| crystal | symmetry | system | theory | remark | result | lab value |
|---|---|---|---|---|---|---|
| hexagonal Ga2CuAgO4 | P-6m2 | - | PBEsol | - | cell volume per atom 11.4 Å³ per atom | - |
| tetragonal TiYKO4 | P4/nmm | - | MACE-MPA-0 (machine-learned potential) | - | enthalpy of formation -3.12 eV per atom | - |
| orthorhombic NiPt2Co | Cmmm | ε_biax = +1.5% in the (100) plane, all other strains zero | EAM (force field) | not the ground state | strain-induced change in total energy 8.504 meV per atom; mean in-plane stress σ_∥ (positive = tensile) 6.942 GPa | - |
| NaYF4 | R-3m | - | rVV10 | doubtful | harmonic mean of the directional hole effective masses 2.249 mₑ | - |
| WTiO4 | Cmmm | - | PW91 | - | DOS near E_F (about ±0.2 eV) 0.625 states/eV per atom | - |
| tetragonal NbTiAlO6 | P42nm | - | PBE | - | electron effective mass m* 1.31 mₑ | - |
| HfZrSi2O8 | C222 | +1% uniaxial strain along [100], other dimensions held | PET-OMAD-S (machine-learned potential) | - | minimum optical phonon frequency ω_min at the Γ point (imaginary modes negative) 107.9 cm⁻¹ | - |
| cubic In3BP4 | P-43m | - | PBEsol | doubtful | direction-averaged optical dielectric constant 13.29; polarization-averaged long-wavelength refractive index 3.645 | - |
| half-Heusler CoTiSb | - | - | r2SCAN | - | minimum optical phonon frequency ω_min at the Γ point (imaginary modes negative) 237.0 cm⁻¹; direction-averaged optical dielectric constant 18.44; polarization-averaged long-wavelength refractive index 4.294; birefringence n_∥ − n_⊥ relative to the optic axis 0.000 | - |
| InAlNSb | P3m1 | - | MS2 | - | DOS near E_F (about ±0.2 eV) 0.203 states/eV per atom | - |
| orthorhombic Ga2InP2Sb | Imm2 | - | PBEsol | - | calculated density 4.995 g/cm3; average nearest-neighbor distance 2.437 Å; unit-cell parameter a 4.063 Å; cell parameter along the b axis 12.36 Å; cell parameter along the c axis 5.797 Å; mean P-site bond distance (CN = 4) 2.433 Å | - |
| monoclinic Ge3Si7 | Cm | - | SevenNet-0 (machine-learned potential) | without LO-TO splitting | ω_max(Γ) 400 cm⁻¹ | Ge3Si7 (alloy, Fd-3m): highest zone-centre phonon = 499 cm⁻¹ (film, Raman) |
| rutile SnO2 | - | uniaxial strain ε = -2% along [001] | HSE06@PBE | - | calculated E_gap 2.86 eV | unstrained SnO2 (rutile, P42/mnm): band gap = 3.5 eV |
| GeSi7 | Pmm2 | at 4 GPa | LDA | - | minimum optical phonon frequency ω_min at the Γ point (imaginary modes negative) 102.0 cm⁻¹ | - |
| orthorhombic Zr2MgO5 | Cmcm | - | PBEsol | - | cell volume per atom 13.4 Å³ per atom | - |
| cubic Cd3Nb2As4 | P-43m | - | MACE-MPA-0 (machine-learned potential) | - | minimum optical phonon frequency ω_min at the Γ point (imaginary modes negative) -30.95 cm⁻¹ | - |